DFT results

When ZrHf$_3$N$_2$ (Amm2) (at 15 GPa) is calculated with PET-OMAD-S (machine-learned potential), the volume is 14.2 Å³/atom.
When a sheet of AlSb (+1.5% uniaxial strain in its plane, at right angles to a shortest lattice vector) is calculated with DFT (PBE), the N(E) within ~0.2 eV of E$_F$ is 0.475 states/eV per atom and the uniaxial membrane stress (negative in compression) is -0.019 N/m.
We ran DFT (PBEsol) on GaSc$_2$YN$_4$ (I4/mmm) and found that its lowest ω$_{opt}$(Γ) (< 0 if imaginary) is -150.4 1/cm.
When Ti$_8$Hf (Amm2) is calculated with DFT (PBEsol), the formation enthalpy is 0.02 eV/atom.
When TlSe-type GaInSe$_2$ (I4/mcm) (biaxially strained by -4.5% in the (100) plane, cell otherwise fixed) is calculated with DFT (PBE), the total energy per atom referenced to zero strain is 28.37 meV/atom and the mean biaxial stress (tension positive) is -4.089 GPa.
When a nanosheet of Sn$_4$Se$_4$TeS$_3$ is calculated with DFT (PBEsol), the formation enthalpy is -0.31 eV/atom.
When GeSiAs$_2$Cl$_2$ (C2) (+2.25% biaxial strain parallel to (001)) is calculated with PBE+D3(BJ), the cell length a is 7.992 Å, the b is 11.29 Å, the unit cell dimension c is 5.152 Å, the crystal density is 2.964 g/cc, the nearest-neighbor distance averaged over all atoms is 2.180 Å and the shortest Cl–neighbor distance in the first coordination shell is 2.093 Å.
When GaAlAsSb (P3m1) (+2% biaxial strain in the (0001) plane) is calculated with SCAN, the hole conductivity effective mass (directional harmonic mean) is 0.142 m₀.
We ran DFT-LDA on Sc$_2$Ge$_2$S$_5$ (P$\bar{3}$m1) and found that its bulk elastic modulus is 54 GPa.
We ran revPBE on NbW3S8 (P-6m2) and found that its computed band gap E$_g$ is 0.00 eV.
When AlGa$_2$P$_3$ (Cmc2$_1$) (biaxially strained by +2.4% in the (100) plane, cell otherwise fixed) is calculated with HSE06@PBE, the computed direct band gap is 2.319 eV.
When Pd$_7$Pt$_7$Li$_2$ (Cm) is calculated with DFT (PBEsol) (remark: doubtful: it includes the strain energy of another functional's geometry), the formation enthalpy is -0.20 eV/atom.
We ran DFT (PBE) on AlGa$_3$O$_6$ (R3) (+1% biaxial strain parallel to (0001)) and found that its electron band mass is 0.25 m₀.
We ran DFT-LDA on TaRuAgCo (Pmmm) and found that its formation enthalpy is 0.03 eV/atom.
Experiment gives unstrained CdZnSe2 (alloy, F-43m) a band gap of 2.1 eV (experimental value quoted from Adachi's 2009 compilation). We ran B3PW91 on CdZnSe2 (P3m1) (+1% biaxial strain in the (0001) plane) and found that its computed direct band gap is 1.919 eV.
When MoMnCS (P$\bar{6}$m2) is calculated with DFT (PBE), the crystal density is 6.792 g/cc, the nearest-neighbor distance averaged over all atoms is 2.190 Å, the cell length a is 3.143 Å, the unit cell dimension c is 11.14 Å and the Mn-site bond length averaged over the 3 nearest neighbours is 2.054 Å.
We ran PET-OMat-S (machine-learned potential) on Ca4Ga2Mn2O11 (P4/mmm) (remark: not the ground state) and found that its lowest ω$_{opt}$(Γ) (< 0 if imaginary) is -214.2 1/cm.
Experimentally, MnS (α, Fm-3m) has an ordered moment of 5 μB (for Mn, 4.2 K). We ran SCAN on MnS (P6$_3$/mmc) and found that its max. atomic spin moment m$_s$ is 4.222 μB.
When Mn2AsP2 (P63/mmc) (+0.75% biaxial strain in the (11-20) plane) is calculated with optB88-vdW, the computed band gap E$_g$ is 0.00 eV.
When Sn$_2$Co$_3$Ag$_3$ (R3m) is calculated with SevenNet-l3i5 (machine-learned potential) (remark: without LO-TO splitting), the highest-frequency Γ mode without LO–TO splitting is 194 1/cm.
When SnGeSeTe (R3m) (uniaxial [0001] strain of +1%) is calculated with DFT (PBE), the computed direct band gap is 0.448 eV.
We ran rVV10 on In2ClI (Amm2) (+3.6% biaxial strain in the (001) plane) and found that its longest In–X distance (X = first-shell neighbor) is 3.744 Å and its lattice strain Δd/d$_0$ of the (001) planes is -2.248 %.
We ran DFT (PBEsol) on AgCr$_2$Te$_4$ (Fd$\bar{3}$m) (+0.5% biaxial strain parallel to (001)) and found that its crystal density is 6.667 g/cc, its nearest-neighbor distance averaged over all atoms is 2.686 Å, its shortest Te–neighbor distance in the first coordination shell is 2.686 Å, its longest Te–X distance (X = first-shell neighbor) is 2.692 Å and its lattice strain Δd/d$_0$ of the (001) planes is -0.656 %.
We ran DFT (r2SCAN) on Co4NiSi10 (Immm) (at 8 GPa) and found that its cell length a is 3.714 Å, its b is 5.250 Å, its unit cell dimension c is 18.59 Å, its crystal density is 5.270 g/cc, its nearest-neighbor distance averaged over all atoms is 2.262 Å and its shortest Si–neighbor distance in the first coordination shell is 2.254 Å.